{"compound": "Tl2Ni3Se4", "space_group": "Fmmm", "method": "r²SCAN", "V/N [A^3/atom]": 22.6}
{"compound": "C₃GeSi", "space_group": "No. 44", "system": "P = 7.5 GPa", "method": "PET-OMat-S (machine-learned potential)", "V/N [A^3/atom]": 9.8}
{"compound": "VWO4", "space_group": "Pmc21", "method": "r2SCAN+rVV10", "V/N [A^3/atom]": 11.3}
{"compound": "wolframite-type GaNbO₄", "method": "r²SCAN", "V/N [A^3/atom]": 10.6, "experiment": "GaNbO4 (C2): volume 12.59 Å³/atom (diffraction)"}
{"compound": "BaO₆PbTi₂", "space_group": "No. 38", "system": "P = 10 GPa", "method": "PET-MAD-S 1.6 (machine-learned potential)", "V/N [A^3/atom]": 11.9}
{"compound": "Al₇Cu₆Pd", "space_group": "No. 10", "method": "HSE06", "V/N [A^3/atom]": 13.4}
{"compound": "As₃Ga₄N", "space_group": "No. 156", "method": "PBEsol", "V/N [A^3/atom]": 19.7}
{"compound": "La2TiZnAs2O2", "space_group": "P-4m2", "method": "SevenNet-l3i5 (machine-learned potential)", "V/N [A^3/atom]": 19.5}
{"compound": "Nb3Rh", "space_group": "Cmcm", "method": "HSE06", "V/N [A^3/atom]": 16.5, "experiment": "Nb3Rh (Pm-3n): volume 16.73 Å³/atom (diffraction)"}
{"compound": "CdZnSeTe", "space_group": "R3m", "method": "Stillinger-Weber (force field)", "V/N [A^3/atom]": 27.8}
{"compound": "Al₂FeIr₂MnTa₂", "space_group": "No. 115", "method": "r²SCAN", "V/N [A^3/atom]": 14.1}
{"compound": "AgHgKS₂", "space_group": "No. 12", "method": "PBEsol", "V/N [A^3/atom]": 26.3}